Computed values

Zr3CN [R3c] by PET-OMat-S (machine-learned potential) => atomic volume 15.0 Å³/atom
Ga2NP [P-4m2] by r2SCAN+rVV10 => calculated band-gap energy 0.00 eV
NbV3O8 [C222] by GGA-PBEsol => near-Fermi-level density of states (DOS, window half-width ≈ 0.4 eV) 0.593 states/eV per atom, spin polarization around the Fermi energy 94.12 %
TiSnTe4 [P3m1], at 1.5 GPa by PBE+D3(BJ) => near-Fermi-level density of states (DOS, window half-width ≈ 0.2 eV) 0.576 states/eV per atom
zinc-blende HfC [F-43m] by LDA => VRH shear modulus G 20.22 GPa, aggregate Young's modulus Y (VRH) 58.44 GPa, elastic stiffness constant C11 182.2 GPa, elastic stiffness constant C12 176.2 GPa, elastic stiffness constant C44 53.93 GPa [measured: HfC (Fm-3m): shear modulus 193 GPa (300 K); HfC (rock salt, Fm-3m): Young's modulus 424 GPa]
Sc2CoIrO6 [C2/m] by GGA-PBE (remark: doubtful) => hole eff. mass (directional harmonic avg.) 2.255 m0
Ge2Sb2Se5 [P-3m1] by r2SCAN+rVV10 (remark: doubtful: it includes the strain energy of another functional's geometry) => formation energy from the elements -0.23 eV per atom
Mn2BiBr [P3m1] by GGA-PBE => hole eff. mass (directional harmonic avg.) 0.430 m0, largest on-site spin moment 3.942 μB
ScPb2NbO6 [Amm2], (001)-plane biaxial strain: -2% by GGA-PBEsol (remark: without LO-TO splitting) => highest-frequency Γ mode without LO–TO splitting 777 cm⁻¹
Mg3Zn2S5 [Immm], -1% [010] uniaxial strain by GGA-PBEsol => calculated Eg (direct) 1.221 eV
TiCoAs [Pnma] by GGA-PBE => atomic volume 13.6 Å³/atom
ScBa2Ni3O7 [Pmmm], at 8 GPa by GGA-PBEsol => near-Fermi-level density of states (DOS, window half-width ≈ 0.4 eV) 0.537 states/eV per atom, spin polarization around the Fermi energy -22.76 %, largest on-site spin moment 0.388 μB
CdI2-type SnSe2, +1.5% [1-100] uniaxial strain by revPBE+D3(BJ) => atomic volume 24.9 Å³/atom [measured: unstrained SnSe2 (P-3m1): volume 25.64 Å³/atom (diffraction)]
Ba2RuSnO6 [P4/mmm], uniaxially strained by +2% along [100], zero transverse strain by PET-OMat-S (machine-learned potential) => E_strain 4.169 meV/atom, uniaxial tensile stress (negative in compression) 4.645 GPa
BaMg2PAs [P4mm] by PET-OMat-S+D3(BJ) (machine-learned potential) => formation energy from the elements -0.83 eV per atom
In4P3As [P-4m2] by SevenNet-l3i5 (machine-learned potential) (remark: without LO-TO splitting) => highest-frequency Γ mode without LO–TO splitting 329 cm⁻¹
WMo6CrN8 [Pm] by r²SCAN => near-Fermi-level density of states (DOS, window half-width ≈ 0.4 eV) 0.432 states/eV per atom
HfZrO4 [Pc], (001)-plane biaxial strain: -1.5% by PET-OMAD-S+D3(BJ) (machine-learned potential) => E_strain 7.467 meV/atom, direction-averaged in-plane stress σip (positive for tension) -7.473 GPa
SnWO5 [Pmma], -0.8% biaxial strain in the (001) plane by rev-vdW-DF2 => unit cell dimension a 3.842 Å, b 3.692 Å, unit cell dimension c 14.69 Å, density 6.099 g/cm3, mean nearest-neighbor separation 1.899 Å, shortest bond length from O to its first coordination sphere 1.711 Å
MgZnGa4O8 [F-43m], on the lattice of MgZnAl4O8 by GGA-PBEsol => mean nearest-neighbor separation 1.910 Å, avg. NN distance at the Ga site (6 neighbors) 1.947 Å
TiWO5 [Pm], -1.2% [001] uniaxial strain by GGA-PBEsol => unit cell dimension a 6.143 Å, b 3.709 Å, unit cell dimension c 7.247 Å, density 6.277 g/cm3, mean nearest-neighbor separation 1.862 Å, shortest bond length from W to its first coordination sphere 1.777 Å
WMoS2Se2 [P-6m2] by LDA => hole eff. mass (directional harmonic avg.) 0.754 m0
MoCoNi [P3m1] by GGA-PBEsol => near-Fermi-level density of states (DOS, window half-width ≈ 0.2 eV) 1.123 states/eV per atom, average band velocity magnitude at EF 3.065 10⁵ m/s, largest on-site spin moment 0.893 μB, ħω_p (directional average) 5.640 eV, intraband plasma frequency ωp (E ∥ ab) 6.455 eV, ħω_p,c 3.477 eV
Pb4HgSnTe6 [P-3m1] by LDA+SOC (remark: doubtful: it includes the strain energy of another functional's geometry) => formation energy from the elements -0.20 eV per atom
Zr4PtZn [C2/m], (001)-plane biaxial strain: -1% by GGA-PBEsol => atomic volume 19.4 Å³/atom
Sb2Se3 [Pnma] by HSE06@PBE => calculated band-gap energy 1.19 eV [measured: band gap 1.15 eV]
TiZrNTe2, sheet by GGA-PBE => near-Fermi-level density of states (DOS, window half-width ≈ 0.2 eV) 0.379 states/eV per atom
MgCdSe2 [I-42d] by GGA-PBEsol => lowest Γ-point phonon frequency excluding acoustic modes (imaginary reported as negative) 49.00 cm⁻¹, mean high-frequency relative permittivity 5.894, n_avg (long-wavelength limit, mean over directions) 2.428
SnSiN2O [Cc] by r²SCAN => effective mass of electrons 0.40 m0
MgZn2S2Se [Imm2] by GGA-PBEsol => hole eff. mass (directional harmonic avg.) 0.429 m0, VRH shear modulus G 25.51 GPa, aggregate Young's modulus Y (VRH) 67.88 GPa, Poisson's ratio (Hill) 0.331, longitudinal wave speed cL in a polycrystal 5.104 km/s
PtPdNi2Si4 [Pm] by SCAN => near-Fermi-level density of states (DOS, window half-width ≈ 0.2 eV) 0.257 states/eV per atom
LiNi3Cu3Ga [Amm2] by r²SCAN => formation energy from the elements -0.10 eV per atom